Computed values

1. Nb2PbS [Imm2]: SevenNet-0 (machine-learned potential) polycrystalline shear modulus in the Voigt-Reuss-Hill approximation 25.60 GPa, Hill-averaged Young's modulus 72.33 GPa, Poisson's ratio (Hill) 0.413, speed of sound (longitudinal, polycrystalline) 4.349 km s⁻¹, speed of sound (shear waves, polycrystal) 1.676 km s⁻¹, θ_D from the mean sound velocity 210.7 K
2. B2SbP [P-4m2, tetragonal]: DFT-PBEsol bulk elastic modulus 132 GPa
3. ScTaPt2 [Amm2, orthorhombic]: MACE-MPA-0 (machine-learned potential) mean atomic volume 17.5 Å^3/atom
4. SrHF [F-43m], -0.75% biaxial strain in the (001) plane: DFT-PBEsol total energy per atom referenced to zero strain 0.795 meV atom⁻¹, average in-plane normal stress (+ tensile, − compressive) -0.822 GPa
5. Sr2HfGeO6 [Fm-3m, cubic]: PBEsol+U polycrystalline shear modulus in the Voigt-Reuss-Hill approximation 107.4 GPa, Hill-averaged Young's modulus 269.0 GPa, stiffness matrix element C11 332.9 GPa, stiffness matrix element C12 105.2 GPa, stiffness matrix element C44 103.3 GPa
6. WMo3SeTe7, sheet, +1% biaxial strain in its plane: PET-OMat-S (machine-learned potential) total energy per atom referenced to zero strain 1.870 meV atom⁻¹, average in-plane stress (tensile positive) 1.612 N/m
7. InAl3O6 [Cm, monoclinic], -0.75% (100) biaxial strain: DFT-PBEsol cell length a 12.34 Å, lattice constant b 3.024 Å, lattice parameter c 5.782 Å, density ρ 4.603 g/cc, average nearest-neighbour interatomic distance 1.818 Å, minimum first-shell distance around Al 1.748 Å
8. Fe4Ni [C2/m, monoclinic], +3% (100) biaxial strain: DFT-PBE theoretical E_g 0.00 eV
9. AlB2As3 [P-6m2, hexagonal], at 4 gigapascals: DFT (r2SCAN) average DOS within approximately ±0.4 eV of the Fermi level 0.245 states/eV per atom
10. W2V3C5 [I-4m2, tetragonal]: DFT (r2SCAN) heat of formation 0.14 eV atom⁻¹
11. BaCl2 [P-62m], -1% uniaxial strain along [11-20]: DFT-PBEsol average electron effective mass 0.59 m_0
12. MgZnO2 [P3m1], at 10 GPa: DFT-PBEsol cell length a 3.209 Å, lattice parameter c 14.89 Å, density ρ 4.565 g/cc, average nearest-neighbour interatomic distance 1.928 Å, mean bond length between the Mg site and its 4 nearest neighbours 1.928 Å
13. PbHfCSn [R3m]: rev-vdW-DF2 mean atomic volume 23.3 Å^3/atom
14. Sn2GeSiO8 [C2, monoclinic], +1.5% uniaxial deformation along [100]: DFT-PBEsol maximum first-shell bond length around oxygen 1.965 Å
15. manganese(II) bromide [P4_2/mnm, tetragonal]: DFT (LDA) (remark: not the ground state) net magnetic moment μ 1.67 μB/atom
16. W2SSe3 [P3m1], -3.6% biaxial strain in the (0001) plane: GFN1-xTB (tight binding) (remark: doubtful: it relaxed to a cell whose proportions differ from the given one's by over 8%) mean atomic volume 17.2 Å^3/atom
17. WMo3O12 [Pm, monoclinic], +3% (001) biaxial strain: rev-vdW-DF2 m_h* (harmonic average over directions) 1.973 m_0, total energy per atom referenced to zero strain 15.95 meV atom⁻¹, average in-plane normal stress (+ tensile, − compressive) 6.365 GPa
18. CuCdPb2O4 [P4mm]: LDA+U average DOS within approximately ±0.2 eV of the Fermi level 0.268 states/eV per atom
19. Mg2GeSiO6 [R3, rhombohedral]: SCAN theoretical E_g 5.34 eV
20. omeiite (OsAs2) [Pnnm], +1% biaxial strain in the (010) plane: DFT (LDA) (remark: without LO-TO splitting) ω_max(Γ) 319 cm⁻¹
21. MgZn5S6 [Cm, monoclinic]: DFT-PBE mean atomic volume 20.7 Å^3/atom
22. cubic strontium titanate, +4.5% (001) biaxial strain: DFT-PBEsol density ρ 4.829 g/cc, average nearest-neighbour interatomic distance 2.133 Å, minimum first-shell distance around Sr 2.787 Å, maximum first-shell bond length around strontium 2.879 Å, strain along the (001) plane normal -2.286 %; vs experiment: unstrained SrTiO3 (perovskite, Pm-3m): density = 5.12 g/cm³ (from unit-cell volume)
23. Au2CuIn [Pmmm, orthorhombic]: PET-OMat-S (machine-learned potential) mean atomic volume 17.5 Å^3/atom
24. SnSi3C4 [P-43m, cubic], at 8 gigapascals: GW (G0W0 from PBE) theoretical smallest direct gap 2.529 eV
25. BiTaC2 [P3m1, trigonal]: DFT-PBE average DOS within approximately ±0.2 eV of the Fermi level 0.348 states/eV per atom
26. Zn2AgBiO4 [Pmc2_1, orthorhombic], under biaxial strain of +4.5% in the (001) plane, other dimensions fixed: DFT-PBEsol average nearest-neighbour interatomic distance 2.072 Å, minimum first-shell distance around O 2.032 Å, maximum first-shell bond length around oxygen 2.185 Å
27. manganese telluride [P6_3/mmc, hexagonal], +6.75% shear, axes [11-20] and [0001]: WC mean Fermi velocity ⟨v_F⟩ 3.304 10⁵ m/s, max. atomic spin moment m_s 3.774 Bohr magnetons; vs experiment: unstrained MnTe (hexagonal NiAs type, P63/mmc): ordered moment = 4.8 μB (for Mn, neutron diffraction)
28. MgSnSeTe [P-6m2, hexagonal], at 1.5 gigapascals: rev-vdW-DF2 average DOS within approximately ±0.2 eV of the Fermi level 0.542 states/eV per atom
29. KSbSe2 [P2/c], +4.5% uniaxial strain along [001]: DFT-PBE maximum first-shell bond length around antimony 2.981 Å, avg. transverse strain ε_T -1.197 %
30. In2CoF4 [I4/mmm, tetragonal]: r2SCAN+rVV10 theoretical E_g 0.74 eV
31. magnesium tin nitride [P3m1, trigonal]: PBEsol+D3(BJ) heat of formation -0.54 eV atom⁻¹
32. stannite-type silver zinc tin sulfide: DFT-PBEsol polycrystalline shear modulus in the Voigt-Reuss-Hill approximation 18.90 GPa, Hill-averaged Young's modulus 51.76 GPa, ΔE (vs. Pmn21 phase) 7.04 meV atom⁻¹, Poisson's ratio (Hill) 0.370, speed of sound (longitudinal, polycrystalline) 4.305 km s⁻¹, speed of sound (shear waves, polycrystal) 1.958 km s⁻¹